Simulation summary

Q: What does PBE give for D022 niobium trialuminide?
A: The N(E) within ~0.4 eV of EF is 0.160 states/eV per atom.

Q: What does MACE-MPA-0 (machine-learned potential) give for Mg4La2KRbO8 (space group I4/mmm)?
A: The G_VRH is 41.26 GPa, the Young's modulus (Voigt–Reuss–Hill average) is 100.9 GPa, the highest zone-center phonon frequency of the computed cell is 554.1 1/cm, the ν_VRH is 0.223, the polycrystalline longitudinal elastic wave velocity vl is 5.311 km/s and the aggregate shear-wave velocity VS is 3.172 km/s.

Q: What does PBE+D3 give for an ultrathin sheet of Janus SnSSe (4 layers) (remark: doubtful)?
A: The electron affinity (EA) is 5.89 eV.

Q: What does PBE+D3(BJ) give for tellurium at the sulfur position (Te_{S}) in 2H-molybdenum disulfide (space group P6_3/mmc) (1 in 16)?
A: The lattice parameter a is 3.166 Å, the lattice constant c is 12.30 Å, the average nearest-neighbor distance at the 3-coordinate dopant site is 2.693 Å and the relative change in volume per atom is 2.929 %.

Q: What does HSE06@PBE give for an ultrathin sheet of orthorhombic germanium selenide (1 layer)?
A: The theoretical minimum vertical band gap is 1.633 eV.
As measured, GeSe (Pnma) has a smallest direct gap of 1.52 eV (nanostructure, 4 layers, diffuse reflectance).

Q: What does MACE-MPA-0 (machine-learned potential) give for a (001) slab of MnWO4 (manganese tungstate) (space group P2/c) (7.5 Å film)?
A: The surface energy per unit area is 1.06 J/m^2.

Q: What does HSE06@PBE give for Sb4SSeTe4 (space group Pm)?
A: The theoretical minimum vertical band gap is 0.578 eV.

Task: estimate the PBEsol result for B2 iron monoaluminide(110) (4.0 Å film) (remark: doubtful).
Answer: N(E) within ~0.2 eV of EF 1.016 states/eV per atom